{"compound": "SnV₄N₂O", "space_group": "P6̄m2", "method": "PBEsol+DMFT", "theoretical band gap [eV]": 0.00}
{"compound": "ordered Ta₁.₅Nb₀.₅Rh₂In", "space_group": "Amm2", "system": "(010)-plane biaxial strain: +0.8%", "method": "DFT-r2SCAN", "longest distance from Nb to its first shell of neighbours [Å]": 3.386, "strain normal to the (010) plane [%]": -0.767}
{"compound": "ordered Hf₀.₇₅Ti₀.₂₅N", "space_group": "Pmm2", "method": "WC", "remark": "doubtful: it includes the strain energy of another functional's geometry", "energy of formation [eV per atom]": -1.80}
{"compound": "RuTi₃", "space_group": "Immm", "system": "(001)-plane biaxial strain: -1%", "method": "PET-MAD-S 1.6 (machine-learned potential)", "lowest optical phonon at the zone centre (negative if imaginary) [cm⁻¹]": 172.6}
{"compound": "Re₃Si₄", "space_group": "I4/mmm", "system": "P = 16 GPa", "method": "DFT-HSE06", "volume [Å³ per atom]": 12.3}
{"compound": "MgCd₅S₄Te₂", "space_group": "P3m1", "method": "DFT-r2SCAN", "remark": "without LO-TO splitting", "top optical phonon [cm⁻¹]": 358}
{"compound": "AgAuHf", "space_group": "I4mm", "method": "AM05", "energy of formation [eV per atom]": -0.35}
{"compound": "SnCuRhTi", "space_group": "F4̄3m", "method": "MACE-MPA-0 (machine-learned potential)", "volume [Å³ per atom]": 15.8}
{"compound": "1T-TiS₂", "system": "sheared by +3.38% between the [112̄0] and [11̄00] axes", "method": "r2SCAN+D3(BJ)", "mean distance to the nearest neighbour [Å]": 2.400, "shortest distance from Ti to its first shell of neighbours [Å]": 2.400, "longest distance from Ti to its first shell of neighbours [Å]": 2.431}
{"compound": "Sc2Pb", "space_group": "P63/mmc", "system": "on the lattice of Sc2Sn", "method": "DFT-HSE06", "density of states within about 0.2 eV of the Fermi level [states/eV per atom]": 1.151}
{"compound": "In4GaSb5", "space_group": "Imm2", "method": "PET-OMAD-S (machine-learned potential)", "volume [Å³ per atom]": 33.3}
{"compound": "CdCuCsSe₂", "space_group": "Cmme", "method": "AK13", "mean electron mass [electron masses]": 0.61}
{"compound": "Mo2ZrN", "space_group": "Cmmm", "method": "MACE-MPA-0 (machine-learned potential)", "volume [Å³ per atom]": 14.6}
{"compound": "Cd₂KCsSPo₂", "space_group": "Cm", "system": "(001)-plane biaxial strain: +1.2%", "method": "DFT-r2SCAN", "volume [Å³ per atom]": 38.0}
{"compound": "CdHgZn2S4", "space_group": "Cm", "method": "DFT-PBEsol", "bulk modulus [GPa]": 68}
{"compound": "NiTa₅", "space_group": "C2/m", "method": "BEEF-vdW", "volume [Å³ per atom]": 17.2}
{"compound": "NiCoTaHf", "space_group": "Amm2", "method": "r2SCAN-L", "energy of formation [eV per atom]": -0.33}
{"compound": "PdPt", "space_group": "P6₃/mmc", "method": "DFT-PBEsol", "resistivity at 300 K [μΩ cm]": 14.6}
{"compound": "TaW₂B₂", "space_group": "P4/mbm", "method": "DFT-HSE06", "remark": "without LO-TO splitting", "top optical phonon [cm⁻¹]": 603}
{"compound": "CuAl2-type Ta2Ni", "space_group": "I4/mcm", "system": "-2% biaxial strain in the (100) plane", "method": "r2SCAN+SOC", "density of states within about 0.2 eV of the Fermi level [states/eV per atom]": 0.837, "energy relative to the unstrained cell [meV/atom]": 14.86, "mean in-plane stress, positive in tension [GPa]": -7.983}
{"compound": "Cr₃V₂", "space_group": "I4/mmm", "method": "DFT-PBEsol", "elastic constant C33 [GPa]": 450.9, "elastic constant C44 [GPa]": 61.46, "Poisson's ratio (Hill average)": 0.340, "longitudinal speed of sound in a polycrystal [km/s]": 7.097, "transverse speed of sound in a polycrystal [km/s]": 3.495, "elastic Debye temperature [K]": 513.8}
{"compound": "Al₅Si", "space_group": "P6̄2m", "method": "PET-MAD-S 1.6 (machine-learned potential)", "energy of formation [eV per atom]": 0.15}
{"compound": "La2Ru3Fe", "space_group": "R-3m", "method": "DFT-PBEsol", "volume [Å³ per atom]": 17.8}
{"compound": "3R-AlAgO₂", "system": "(101̄0)-plane biaxial strain: -1.5%", "method": "mTASK", "theoretical band gap [eV]": 2.42, "measured": "unstrained AlAgO2 (3-layer polytype, R-3m): band gap = 3.2 eV (powder, diffuse reflectance)"}
{"compound": "CuHfGe", "space_group": "P6̄m2", "system": "at the lattice parameters of HfCuSn", "method": "optB88-vdW", "density of states within about 0.2 eV of the Fermi level [states/eV per atom]": 0.446}
{"compound": "ordered Mg₀.₄Hg₀.₂Zn₀.₄Se", "space_group": "R3m", "system": "+3% strain along the [112̄0] axis, no transverse cell relaxation", "method": "DFT-HSE06", "mean distance to the nearest neighbour [Å]": 2.545, "shortest distance from Se to its first shell of neighbours [Å]": 2.481, "longest distance from Se to its first shell of neighbours [Å]": 2.666}
{"compound": "Mn3Ru", "space_group": "Pm-3m", "method": "GAM", "remark": "doubtful: a missing or small moment may come from starting with too little spin, or none", "energy of formation [eV per atom]": 0.51}
{"compound": "tetragonal InAgSe₂", "system": "-4.5% [110] uniaxial strain", "method": "DFT-PBEsol", "remark": "without LO-TO splitting", "top optical phonon [cm⁻¹]": 207, "measured": "unstrained InAgSe2 (I-42d): highest zone-centre phonon = 219 cm⁻¹ (single crystal, polarised far-infrared reflectivity at room temperature)"}
{"compound": "Pb₂BaTe₃", "space_group": "P3̄m1", "method": "MS-B86bl", "hole mass (harmonic mean over directions) [m_e]": 0.329}
{"compound": "Ir₇Mn", "space_group": "Fm3̄m", "method": "SevenNet-0 (machine-learned potential)", "remark": "not the ground state", "energy of formation [eV per atom]": -0.07}
{"compound": "Zr₃SSe₃Te₂", "space_group": "P3m1", "method": "HSE06+D3(BJ)", "density of states within about 0.2 eV of the Fermi level [states/eV per atom]": 0.128}
{"compound": "Sn₂FeLiO₆", "space_group": "R3", "method": "DFT-PBEsol", "remark": "not the ground state", "hole mass (harmonic mean over directions) [m_e]": 1.850, "shear modulus (Hill average) [GPa]": 60.99, "Young's modulus (Hill average) [GPa]": 159.2, "elastic constant C11 [GPa]": 253.7, "elastic constant C12 [GPa]": 110.9, "elastic constant C13 [GPa]": 75.58}